Computed values

- Al2GeSe [No. 122], (001) biaxial strain, ε = +1%: r²SCAN lowest q = 0 optical phonon frequency ν_opt (minus sign if imaginary) 95.04 1/cm, ⟨ε_∞⟩ 9.264, static refractive index n(0) averaged over directions 3.044
- Pb2CaMoO6 [C2/m]: HSE lowest q = 0 optical phonon frequency ν_opt (minus sign if imaginary) -50.56 1/cm
- SnNb2O6 [No. 15], (001) biaxial strain, ε = -3%: r²SCAN lowest q = 0 optical phonon frequency ν_opt (minus sign if imaginary) 54.78 1/cm, ⟨ε_∞⟩ 6.379, static refractive index n(0) averaged over directions 2.526
- CdZnO2 [No. 115], fixed MgZnO2 cell: WC calculated E_gap 0.0 eV
- AuCu I: PET-OMAD-S (machine-learned potential) (remark: without LO-TO splitting) maximum zone-center phonon frequency (no LO-TO splitting) 198 1/cm
- CeSeH [No. 194]: DFT-LDA net spin moment 0.3 μB per atom
- La2CuOsSi6 [No. 38]: DFT-LDA (remark: doubtful: it includes the strain energy of another functional's geometry) energy of mixing ΔE_mix (reference states: LaCuSi3 and LaOsSi3, both in space group I4mm) -21.25 meV atom⁻¹
- CaPtAs2O8 [No. 12], (001) biaxial strain, ε = +1%: vdW-DF3-opt1 volume per atom 13 Å³/atom
- AuCuGa2O4 [P-6m2]: LDA (VWN) (remark: doubtful: the gap is so narrow that the bands may be inverted) effective mass of electrons 0.44 mₑ
- Mg2Hg3Se3Te2 [R3m], -3% biaxial strain in the (0001) plane: GGA-PBEsol (remark: without LO-TO splitting) maximum zone-center phonon frequency (no LO-TO splitting) 314 1/cm
- Sb4Se4Br3Cl [No. 156]: rVV10 calculated E_gap 0.7 eV
- high-pressure clinoenstatite (MgSiO3) [C2/c], at 4 GPa: r²SCAN (remark: without LO-TO splitting) maximum zone-center phonon frequency (no LO-TO splitting) 1093 1/cm [experimental value: MgSiO3 (R-3) at ambient pressure: highest zone-centre phonon = 802 cm⁻¹ (powder, 293 K, Raman spectroscopy)]
- HfZrTa2Si2 [No. 8]: GGA-PBEsol (remark: without LO-TO splitting) maximum zone-center phonon frequency (no LO-TO splitting) 400 1/cm
- PNO2F6 [No. 65], pressure: 2 GPa: HSE06+D3 calculated minimum direct band gap 5.558 eV
- scheelite HfGeO4, uniaxially strained by +1.2% along [100]: r²SCAN calculated minimum direct band gap 5.053 eV
- BiSb3Te6 [Cm]: rVV10 E_form -0.1 eV/atom
- Al2NiSi [No. 194], fixed Mg2NiSi cell: HSE calculated E_gap 0.0 eV
- Ba2RhTaO6 [No. 225]: HSE (remark: without LO-TO splitting) maximum zone-center phonon frequency (no LO-TO splitting) 829 1/cm
- TaTi3S4Se4 [P3m1]: rVV10 E_form -1.1 eV/atom
- MgGa2SeS2Te [No. 1]: HSE06+BSE n at 589 nm including e–h interaction 2.838
- Pb4Ta2O9 [P63/m]: GGA-PBEsol (remark: doubtful) effective mass of electrons 3.82 mₑ
- La6Te4SO [No. 12]: r²SCAN+D4 calculated E_gap 0.0 eV
- Hg4SSe2Te [No. 121]: PET-OMat-S (machine-learned potential) volume per atom 31 Å³/atom
- NaTlAu2Te2 [No. 164]: GGA-PBEsol elastic constant C44 9.87 GPa, isotropic Poisson ratio (VRH) 0.343, aggregate compressional wave velocity V_P 2.491 km s⁻¹, isotropic aggregate V_S 1.217 km s⁻¹, Θ_D (elastic) 135.2 K
- tetragonal GeP: SCAN calculated E_gap 0.0 eV [experimental value: GeP (C2/m): band gap = 0.9 eV]
- La2Pt [No. 140]: PET-OMat-S (machine-learned potential) E_form -0.8 eV/atom
- Ti3Mg5 [No. 47]: r²SCAN E_form 0.1 eV/atom
- KB3S5 [No. 1]: GGA-PBEsol (remark: without LO-TO splitting) maximum zone-center phonon frequency (no LO-TO splitting) 961 1/cm
- TiGaTa2C4 [No. 10]: r²SCAN+D3(BJ)+SOC E_form -0.3 eV/atom
- InBSb2 [No. 115], uniaxially strained by +1.6% along [001]: GGA-PBEsol length of lattice vector a 4.031 Å, c-axis lattice parameter 6.271 Å, ρ 6.017 g/cm^3, mean nearest-neighbour (NN) spacing 2.466 Å, shortest bond length from In to its first coordination sphere 2.769 Å, longest In–X distance (X = first-shell neighbor) 2.769 Å
- HfTiCoNi [Amm2]: SevenNet-0 (machine-learned potential) (remark: without LO-TO splitting) maximum zone-center phonon frequency (no LO-TO splitting) 235 1/cm
- NiCu2Sn2 [No. 187], [1-100], [0001] shear strain component = +3.6%: HSE calculated E_gap 0.0 eV